Simulation summary

MACE-MPA-0 (machine-learned potential) run on tetragonal ZrScTe (P4/nmm, tetragonal) finished: lowest q = 0 optical phonon frequency ν_opt (minus sign if imaginary) = 67.85 cm^-1
hybrid DFT (HSE06) run on monoclinic HfSnSi2O8 (C2/m, monoclinic) finished: calculated band gap = 4.74 eV
PET-OMat-S (machine-learned potential) run on hexagonal Ag2B (P6_3/mmc, hexagonal) finished: average volume per atom = 14.4 Å3/atom
DFT-PBEsol run on CaSnS2 (P4/mmm) (remark: without LO-TO splitting) finished: highest optical phonon frequency at Γ = 229 cm^-1
PET-OMat-S (machine-learned potential) run on monoclinic ZnHgCd2Te4 (Cm, monoclinic) (remark: without LO-TO splitting) finished: highest optical phonon frequency at Γ = 160 cm^-1
DFT-PBEsol run on rutile GeO2 (P42/mnm) finished: average volume per atom = 9.4 Å3/atom; vs measured: volume = 9.23 Å³/atom (diffraction)
PET-OMAD-S (machine-learned potential) run on CsCl-type RhMg (Pm-3m) finished: v_L (polycrystal) = 5.330 km/s, polycrystalline transverse sound velocity = 2.945 km/s, Debye temperature from elastic constants = 399.5 K
DFT-PBEsol run on monoclinic Al2Cu2S3Te (C2, monoclinic), (100) plane strained biaxially by +1.5% finished: calculated direct band gap = 1.057 eV
hybrid DFT (HSE06) run on B-tantalum(V) oxide (C2/c, monoclinic) finished: calculated band gap = 4.73 eV; vs measured: Ta2O5 (phase not stated): band gap = 3.85 eV (crystalline)
PET-OMat-S (machine-learned potential) run on VAu5 (Amm2) finished: average volume per atom = 17.4 Å3/atom
DFT-PBEsol run on tetragonal Pt4Rh3Ru (P4/mmm, tetragonal) (remark: doubtful: the cell is unstable against strain in DFT) finished: C11 = 283.3 GPa, C12 = 337.9 GPa, C13 = 190.2 GPa, C33 = 567.5 GPa, C44 = 175.5 GPa
DFT-PBEsol run on monoclinic CdCl3 (C2, monoclinic) finished: direction-averaged optical dielectric constant = 2.999, isotropically averaged refractive index n(λ → ∞) = 1.732